Calculated properties

According to BEEF-vdW, LaHfPd2 [P4/mmm] has a calculated energy gap of 0.0 eV.
At the LAK level, NbRuMo2 [F-43m] shows a calculated energy gap of 0.0 eV.
According to GGA-PBEsol, ZrRhPdAu [Pmmm] has a calculated energy gap of 0.0 eV.
At the HSE level, AgCd2BO4 [I-42m] shows a calculated energy gap of 1.4 eV.
According to optB86b-vdW, Mg3MoAs4 [Pmn2_1] has a calculated energy gap of 0.5 eV.
At the HISS+SOC level, ordered InAs0.8Sb0.2 [R3m] shows a calculated energy gap of 0.0 eV.
At the LDA level, ordered Si0.1Ge0.9 [I-4m2] (+0.8% uniaxial strain along [110]) shows a calculated energy gap of 0.3 eV.
At the HSE level, NaAlSe2 [I-42d] shows a calculated energy gap of 3.7 eV.
At the HSEsol level, CuGa3P2Se2 [P-4m2] shows a calculated energy gap of 1.5 eV.
In experiments on MgSiN2 (wurtzite-type superstructure, orthorhombic, Pna21), the band gap is 5.6 eV (powder, X-ray absorption and emission spectroscopy). At the PBEsol0 level, chalcopyrite MgSiN2 [I-42d] shows a calculated energy gap of 5.4 eV.
According to vdW-DF-cx, Y2MoO6 [I-42m] (on the lattice of Lu2MoO6) has a calculated energy gap of 3.7 eV.
At the HSE level, CaPb4S5 [Immm] shows a calculated energy gap of 1.3 eV.